Computed values

[LDA+U] spinel Cr2CdS4 (space group Fd-3m): net moment = 0.86 μB/atom; vs experiment: saturation moment per atom = 0.8571 μB
[GGA-PBE] CdAl (space group R-3m), on the lattice of MgAl: lowest optical phonon at the zone centre (negative if imaginary) = 83.24 cm⁻¹
[GGA-PBE] B2 CdAu: density of states within about 0.2 eV of the Fermi level = 0.252 states/eV per atom, mean Fermi velocity = 15.08 10⁵ m/s, elastic constant C11 = 91.74 GPa, elastic constant C12 = 92.27 GPa, elastic constant C44 = 39.11 GPa; vs experiment: C11 = 90.3 GPa (bcc, single crystal, ordered), C12 = 82.9 GPa (bcc, ordered, single crystal), C44 = 43.9 GPa (bcc, ordered, single crystal)
[GGA-PBE] AlGa2P3 (space group Cm): density = 3.439 g/cm³, mean distance to the nearest neighbour = 2.381 Å, lattice constant a = 14.45 Å, lattice constant b = 3.884 Å, lattice constant c = 9.277 Å, β of the conventional cell = 105.8 °
[PET-OMAD-S (machine-learned potential)] Pt2CuAl5 (space group Pm), +3% biaxial strain in the (010) plane: energy relative to the unstrained cell = 15.37 meV/atom, mean in-plane stress, positive in tension = 5.537 GPa
[PET-MAD-S 1.6 (machine-learned potential)] Pb2LiZr (space group P4/nmm): shear modulus (Hill average) = 36.38 GPa, Young's modulus (Hill average) = 90.18 GPa, elastic constant C11 = 117.9 GPa, elastic constant C12 = 62.70 GPa, elastic constant C13 = 32.99 GPa, elastic constant C33 = 64.53 GPa
[PBE+D3(BJ)] Ca4PI5 (space group I4/mmm), on the lattice of Ca4AsI5: mean distance to the nearest neighbour = 2.976 Å, mean distance from the P site to its 6 nearest neighbours = 2.953 Å
[GGA-PBEsol] TiWCO (space group R3m): density of states within about 0.2 eV of the Fermi level = 0.245 states/eV per atom, mean Fermi velocity = 6.133 10⁵ m/s
[GGA-PBEsol] HfSiO4 (space group P2): mean distance from the Hf site to its 4 nearest neighbours = 1.928 Å
[GGA-PBEsol] Mn4PbSeTe4 (space group R3m): density = 5.407 g/cm³, mean distance to the nearest neighbour = 2.670 Å, lattice constant a = 4.349 Å, lattice constant c = 57.18 Å, mean distance from the Mn site to its 4 nearest neighbours = 2.655 Å
[LAK] InN (space group F-43m): volume = 16.2 Å³/atom; vs experiment: InN (P63mc): volume = 15.39 Å³/atom (diffraction)
[PBE+D3(BJ)] 2H-WSe2 (space group P63/mmc), -2.4% uniaxial strain along [0001]: static permittivity = 13.9; vs experiment: unstrained WSe2 (P63/mmc): static permittivity = 16 (in the basal plane)